Computed values

| Compound | Space group | System | Method | Remark | Result | measured |
|---|---|---|---|---|---|---|
| InNaO2 | R-3m | - | DFT-r2SCAN | - | formation energy per atom -1.88 eV atom⁻¹ | - |
| AlCr4GeC2 | P-6m2 | - | DFT-r2SCAN | - | largest site-resolved magnetic moment 1.46 μ_B; μ_0M_s 0.00 T; abs(P(E_F)) 0.00 %; energy advantage of parallel spin alignment over the best alternative arrangement -53 meV per magnetic atom | - |
| HgRbSb | P6_3/mmc | - | r2SCAN+rVV10 | - | relative total energy ΔE of the half-Heusler structure 268 meV per atom | - |
| Sc2Ba3S6 | I4/mmm | - | DFT-r2SCAN | - | formation energy per atom -2.34 eV atom⁻¹ | - |
| CaW2O7 | Cmc21 | - | DFT-r2SCAN | - | crystal density 6.53 g cm⁻³; formation energy with respect to competing phases 66 meV per atom; cohesive energy (E_coh) 6.36 eV atom⁻¹ | - |
| Al4Fe5Si | P4/mmm | - | DFT-r2SCAN | the magnetic order is undecided | net spin moment 0.27 μB/atom | - |
| MgC2 | P4_2/mnm | - | the RPA on formation and cohesion (on r2SCAN's orbitals) | - | atomisation energy per atom within the random phase approximation (RPA) 5.01 eV atom⁻¹; formation energy E_f at the RPA level 0.18 eV atom⁻¹ | formation enthalpy 87.864 kJ/mol (298 K) |
| Ca7Sr6H26 | C2/m | - | DFT-r2SCAN | - | net spin moment 0.00 μB/atom | - |
| CuGeSiP3 | Cc | - | DFT-r2SCAN | - | bulk modulus B 97 GPa | - |
| Cd2Sb2O7 | C2/m | - | DFT-HSE06 | - | mean atomic volume 15.7 A^3/atom | - |
| calcite-type AlBO3 | R-3c | - | DD-r2SCANH | - | minimum direct energy gap less the fundamental gap with the dielectric-dependent hybrid DD-r²SCANH 0.11 eV | - |
| Ti2CaO4 | Cmcm | - | DFT-PBEsol | - | mean atomic volume 10.5 A^3/atom | volume 10.87 Å³/atom (diffraction) |
| AlInO3 | P6_3/mmc | - | DFT-HSE06 | - | theoretical E_g 4.11 eV | - |
| NiZr2As | P2_1/m | - | the RPA on a reaction (on r2SCAN's orbitals) | - | exothermicity of H2 uptake (RPA) 0.98 eV per molecule | - |
| Be4CdTe5 | I-4m2 | - | r2SCAN+rVV10 | - | formation energy per atom -0.44 eV atom⁻¹ | - |
| Sr2NCl | R-3m | - | DFT-r2SCAN | - | mean atomic volume 23.0 A^3/atom | volume 22.81 Å³/atom (diffraction) |
| V2UO6 | P-31m | - | DFT-r2SCAN | - | crystal density 7.01 g cm⁻³; formation energy with respect to competing phases 1 meV per atom; cohesive energy (E_coh) 6.55 eV atom⁻¹ | - |
| diaspore (AlO(OH)) | Pnma | - | r2SCAN+rVV10 | - | mean atomic volume 7.3 A^3/atom | volume 7.38 Å³/atom (diffraction) |
| α-SnS | - | - | G₀W₀@r2SCAN | - | theoretical difference between the direct and fundamental G0W0 band gaps without excitonic effects 0.25 eV | - |
| SrLaFeO4 | I4mm | - | r2SCAN+U | - | mean atomic volume 13.6 A^3/atom | - |
| CuGeAsSe | R3m | - | HSEsol | - | crystal density 5.68 g cm⁻³; formation energy with respect to competing phases -11 meV per atom | - |
| MgGeAs2 | I-42d | - | r2SCAN+rVV10 | - | theoretical lowest direct bandgap 1.26 eV | - |
| Nb3CoS6 | P6_322 | (0001) face | r2SCAN+rVV10 | - | surface energy 0.78 J m⁻² | - |
| L10 PtCr | - | (001) face | DFT-r2SCAN | - | work function 4.53 eV | - |